Relaxed structures from a DFT study of F on O's site in Si2ON2 (Cmc21)

They can include metastable forms and reference structures, such as a clean host or a free molecule. Learned potentials proposed many of the starting structures, and made any amorphous part.

A periodic cell (FN32O15Si32, charge -1), relaxed in r2SCAN with forces of up to 0.18 eV/Å left:
80
Lattice="8.8846 -5.5009 0 -8.8846 -5.5009 0 0 -5.5009 -9.712" pbc="T T T"
Si -1.239 -15.666 -9.706
Si -2.801 -12.97 -9.694
Si 2.8 -12.961 -9.697
Si -1.584 -10.167 -9.71
Si -2.892 -7.404 -9.695
Si 2.883 -7.381 -9.697
O -0.004 -9.844 -9.512
O -4.394 -12.706 -9.429
O 4.392 -12.701 -9.435
N 6.928 -11.675 -8.953
N -6.946 -11.647 -8.969
N 2.477 -8.907 -8.953
N -2.299 -14.447 -8.941
N 2.305 -14.436 -8.94
N -1.942 -11.674 -8.946
N 1.947 -11.661 -8.949
N -2.49 -8.926 -8.949
Si -1.578 -11.827 -7.278
Si 1.583 -11.818 -7.281
Si -6.082 -9.098 -7.313
Si -2.904 -9.089 -7.291
Si 2.9 -9.075 -7.298
Si 6.081 -9.105 -7.311
Si -1.578 -6.355 -7.295
Si 1.572 -6.339 -7.308
O -4.49 -9.401 -7.111
O 4.486 -9.396 -7.123
O 0.003 -12.1 -7.02
O -0.001 -6.688 -7.046
N -2.465 -13.096 -6.521
N 2.473 -13.084 -6.524
N -6.965 -10.336 -6.513
N -2 -10.335 -6.513
N 1.997 -10.323 -6.518
N 6.954 -10.349 -6.509
N -2.507 -7.593 -6.518
N 2.51 -7.575 -6.529
Si -1.582 -10.192 -4.85
Si 1.583 -10.183 -4.853
Si -6.02 -7.439 -4.856
Si 2.869 -7.432 -4.853
Si 6.021 -7.445 -4.855
Si -2.868 -7.443 -4.843
Si -1.577 -4.689 -4.838
Si 1.574 -4.682 -4.841
O 0 -9.874 -4.659
O -4.445 -7.122 -4.615
O 4.447 -7.118 -4.622
O -0.002 -4.359 -4.582
N -1.947 -11.702 -4.092
N 1.95 -11.694 -4.096
N 6.37 -8.952 -4.085
N -6.374 -8.944 -4.086
N -2.477 -8.944 -4.081
N 2.477 -8.932 -4.089
N -1.963 -6.193 -4.088
N 1.966 -6.184 -4.092
Si -2.798 -9.109 -2.39
Si 2.796 -9.1 -2.397
Si 7.323 -6.357 -2.414
Si -7.32 -6.346 -2.417
Si -1.584 -6.317 -2.417
Si 1.588 -6.309 -2.421
Si -2.927 -3.584 -2.413
Si 2.924 -3.574 -2.413
O -4.387 -9.425 -2.173
O 4.384 -9.426 -2.177
O 0.003 -6.534 -2.224
O 0.002 -1.276 -2.211
N -1.833 -10.336 -1.663
N 1.827 -10.323 -1.673
N -6.335 -7.555 -1.673
N -2.468 -7.579 -1.664
N 2.48 -7.567 -1.67
N 6.34 -7.568 -1.668
N -1.998 -4.82 -1.659
N 1.99 -4.809 -1.662
F 0.062 -8.637 -0.558
Si 1.201 -10.105 -0.018
Si 1.58 -4.654 0

A periodic cell (FN32O15Si32, atomic moments summing to 0.5 μB), relaxed in r2SCAN with forces of up to 0.24 eV/Å left:
80
Lattice="8.8846 -5.5009 0 -8.8846 -5.5009 0 0 -5.5009 -9.712" pbc="T T T"
Si 2.859 -12.947 -9.701
Si -7.388 -10.219 -9.697
Si 1.589 -10.19 -9.709
Si 2.884 -7.45 -9.706
O -4.431 -12.619 -9.463
O 0.017 -9.856 -9.48
O 4.443 -12.636 -9.449
N -2.481 -14.43 -8.951
N -1.953 -11.662 -8.96
N 6.99 -11.626 -8.987
N -2.457 -8.896 -8.962
N 2.418 -14.452 -8.947
N -6.912 -11.713 -8.935
N 1.95 -11.697 -8.947
N 2.514 -8.957 -8.948
Si -1.585 -11.816 -7.288
Si 1.566 -11.844 -7.278
Si -6.033 -9.097 -7.285
Si -2.866 -9.057 -7.301
Si 2.88 -9.102 -7.274
Si 6.021 -9.078 -7.287
Si 1.584 -6.354 -7.269
Si -1.556 -6.306 -7.301
O -4.445 -9.389 -7.091
O -0.013 -12.149 -7.042
O 4.455 -9.422 -7.03
O 0.005 -6.664 -7.037
N -2.502 -7.541 -6.55
N -2.51 -13.061 -6.535
N 2.476 -13.094 -6.52
N -6.931 -10.345 -6.515
N -1.953 -10.304 -6.536
N 1.955 -10.341 -6.518
N 6.968 -10.302 -6.531
N 2.499 -7.598 -6.513
Si -1.577 -10.167 -4.865
Si -6.018 -7.437 -4.853
Si -2.869 -7.409 -4.872
Si 6.009 -7.421 -4.861
Si -1.566 -4.663 -4.852
Si 1.573 -10.191 -4.848
Si 2.866 -7.445 -4.841
Si 1.579 -4.688 -4.844
O 0 -9.861 -4.617
O -4.446 -7.099 -4.625
O 4.437 -7.11 -4.599
O 0.009 -4.348 -4.599
N -1.954 -11.677 -4.113
N 1.944 -11.701 -4.091
N 2.49 -8.952 -4.084
N -6.376 -8.949 -4.095
N -2.492 -8.917 -4.115
N 6.387 -8.927 -4.099
N -1.951 -6.172 -4.105
N 1.945 -6.199 -4.092
Si -2.854 -9.071 -2.441
Si 2.851 -9.102 -2.41
Si -7.32 -6.357 -2.422
Si -1.576 -6.317 -2.432
Si 1.576 -6.341 -2.42
Si 7.309 -6.331 -2.443
Si -2.884 -3.573 -2.427
Si 2.885 -3.595 -2.424
O -0.01 -12.193 -2.198
O -4.423 -9.409 -2.188
O 4.43 -9.418 -2.175
O -0.003 -6.629 -2.189
N -1.923 -10.318 -1.696
N 1.916 -10.346 -1.658
N -6.386 -7.59 -1.665
N -2.497 -7.563 -1.678
N 2.488 -7.59 -1.661
N 6.367 -7.555 -1.683
N -1.949 -4.807 -1.675
N 1.972 -4.839 -1.666
F -0.17 -8.955 -0.298
Si -1.479 -10.085 -0.046
Si -2.855 -7.417 -0.001
Si -1.562 -4.657 -0.007
Si -2.85 -1.886 -0.006
